{"compound": "ε-FeSi", "space_group": "P213", "method": "HSE06+D3", "bulk modulus [GPa]": 181, "observed": "bulk modulus 178 GPa (X-ray diffraction in a diamond anvil cell)"}
{"compound": "B2 MgAg", "space_group": "Pm-3m", "method": "BLYP", "bulk modulus [GPa]": 57, "observed": "bulk modulus 68.6 GPa (beta', single crystal, 77 K, from single-crystal elastic constants)"}
{"compound": "C15 CaAl2", "method": "r2SCAN, Reuss's bound at 300 K", "bulk modulus [GPa]": 57, "observed": "bulk modulus 47 GPa"}
{"compound": "goslarite (ZnSO4·7H2O)", "method": "r2SCAN meta-GGA", "bulk modulus [GPa]": 27}
{"compound": "B1 LaS", "method": "PBEsol, Reuss's bound at 300 K, on the crystal relaxed again in that", "bulk modulus [GPa]": 86, "observed": "bulk modulus 83 GPa (fcc)"}
{"compound": "orthorhombic BiMn2O5", "space_group": "Pbam", "method": "BEEF-vdW", "bulk modulus [GPa]": 123, "observed": "bulk modulus 138 GPa (synchrotron powder XRD in diamond anvil cell)"}
{"compound": "SmAlO3", "space_group": "Pnma", "method": "revTPSS", "bulk modulus [GPa]": 190, "observed": "bulk modulus 198 GPa (perovskite, isotropic aggregate)"}
{"compound": "magnesite (MgCO3)", "space_group": "R-3c", "method": "AM05", "bulk modulus [GPa]": 105, "observed": "bulk modulus 114 GPa (magnesite)"}
{"compound": "strontianite (SrCO3)", "space_group": "Pnma", "method": "PET-MAD, Reuss's bound at 300 K, on a structure that the potential relaxed and DFT didn't", "bulk modulus [GPa]": 59, "observed": "bulk modulus 59 GPa (strontianite (aragonite type), single crystal, 298 K, adiabatic, aggregate from single-crystal stiffnesses, Brillouin spectroscopy)"}
{"compound": "tetragonal HoPO4", "space_group": "I41/amd", "method": "PBE, Reuss's bound, as under hydrostatic pressure", "bulk modulus [GPa]": 133, "observed": "bulk modulus 152 GPa (zircon, single crystal, 300 K, high-pressure single-crystal XRD)"}
{"compound": "alpha-quartz-type GaAsO4", "method": "vdW-DF-cx", "bulk modulus [GPa]": 34}
{"compound": "monoclinic Mg7Si4O14(OH)2", "space_group": "C2", "method": "vdW-DF3-opt2", "bulk modulus [GPa]": 140, "observed": "Mg1.75SiH0.5O4 (alloy, wadsleyite, Imma): bulk modulus 153 GPa (single crystal, hydrous; K0' fixed at 4, single-crystal X-ray diffraction)"}